Formula  Space group  Case  Method  Remark  Result  experimental value
WTiN  Pmn21  -  PBEsol  -  ρ(300 K) 22 μΩ cm  -
rock-salt magnesia  -  -  PBEsol  -  static dielectric constant ε<sub>0</sub> 10  static permittivity 9.65 (cubic, 298 K)
tantalum titanium carbide TaTiC<sub>2</sub>  P4/mmm  -  PET-OMAD-S (machine-learned potential)  -  shear sound speed (polycrystalline) 4.124 km/s; θ<sub>D</sub> from the mean sound velocity 622.9 K  -
intermetallic TaWMoRu  F-43m  -  PBEsol  -  wavenumber of the lowest-lying optical phonon at the Brillouin zone centre (negative if imaginary) 121.9 cm-1; electron-phonon coupling constant λ 0.999; conduction-electron mean free path at 300 K 2.954 nm  -
AgNO3  R-3c  -  PBEsol  without LO-TO splitting  highest-frequency Γ mode without LO–TO splitting 1307 cm-1  -
hcp hafnium  -  (0001) biaxial strain, ε = +2%  PET-OMat-S (machine-learned potential)  -  elastic strain energy 10.70 meV/atom; mean biaxial stress (tension positive) 3.730 GPa  -
zirconium tin sulfide ZrSnS<sub>4</sub>  I-4  -  HSE03  -  calculated energy gap 2.2 eV  -
copper germanide Cu<sub>2</sub>Ge  P4/nmm  -  PBE  -  formation energy from the elements 0.0 eV per atom  -
ZrSiC2  P3m1  +2.4% uniaxial strain along [11-20]  PW91  -  m<sub>h</sub>* (harmonic average over directions) 0.318 m_e  -
Ti2AlB  P63/mmc  on the lattice of Ti2AlC  PBEsol  -  density of states within about 0.2 eV of the Fermi energy 0.764 states/eV per atom  -
MoB<sub>2</sub> (molybdenum diboride)  P6/mmm  at the lattice parameters of VB<sub>2</sub>  PBEsol  -  compression modulus 508 GPa  MoB2 (P6/mmm): bulk modulus 317 GPa (powder, synchrotron XRD in a diamond anvil cell to 32.1 GPa)
intermetallic RhCuAl<sub>2</sub>  P4/mmm  -  WC  -  density of states within about 0.2 eV of the Fermi energy 0.294 states/eV per atom; ⟨v<sub>F</sub>⟩ 7.150 10⁵ m/s  -
Li3Ga2  R-3m  -  PBEsol  -  compression modulus 41 GPa  -
Al3S2  R32  -  SevenNet-l3i5 (machine-learned potential)  without LO-TO splitting  highest-frequency Γ mode without LO–TO splitting 342 cm-1  -
anatase titania  -  (001) biaxial strain, ε = +2%  GFN1-xTB (tight binding)  doubtful  m<sub>h</sub>* (harmonic average over directions) 1.436 m_e  unstrained TiO2 (anatase, I41/amd): hole mass 0.8 m_e
half-Heusler LiAlSi  -  (110) biaxial strain, ε = +1%  PBEsol  -  wavenumber of the lowest-lying optical phonon at the Brillouin zone centre (negative if imaginary) 337.8 cm-1  -